* Li2MoO3(TeO3) in P21/c, on the r2SCAN structure: DD-r2SCANH with spin-orbit coupling calculated band gap 5.22 eV
* monazite-type strontium chromate: PBE0 calculated band gap 5.21 eV; vs experiment: band gap = 2.44 eV (powder, UV-visible diffuse reflectance)
* RbBiGeS4 in P21/c: HSE06 calculated band gap 2.95 eV; vs experiment: RbBiGeS4 (monoclinic): band gap = 2.23 eV
* orthorhombic barium bromide in No. 62: r2SCAN+D4 calculated band gap 4.77 eV